Computed values

Co3CeB2 [P6/mmm]
functional: hybrid DFT (HSE06)
volume: 12 Å³ per atom
experiment: volume = 11.23 Å³/atom (diffraction)

FeB-type HfSi [Pnma]
functional: r2SCAN+D4
volume: 17 Å³ per atom
experiment: volume = 16.97 Å³/atom (diffraction)

jalpaite Ag$_{3}$CuS$_{2}$
functional: MS2
volume: 18 Å³ per atom
experiment: volume = 18.41 Å³/atom (diffraction)

LaIr2 [Fd-3m]
functional: HSE06+D3
volume: 18 Å³ per atom
experiment: volume = 18.92 Å³/atom (diffraction)

GdFe$_{3}$(BO$_{3}$)$_{4}$ (gadolinium ferroborate) [R32, rhombohedral]
functional: r2SCAN+rVV10
volume: 10 Å³ per atom
experiment: volume = 9.87 Å³/atom (297 K, diffraction)

O$_{12}$Rb$_{2}$Se$_{4}$Zn$_{3}$ [P2$_{1}$/c, monoclinic]
functional: r2SCAN+D4
volume: 17 Å³ per atom
experiment: volume = 17.32 Å³/atom (293 K, diffraction)

CdSc2S4 [Fd-3m]
functional: LAK
volume: 23 Å³ per atom

In4(P2S6)3 [P21/c]
functional: vdW-DF2
volume: 25 Å³ per atom
experiment: volume = 22.39 Å³/atom (diffraction)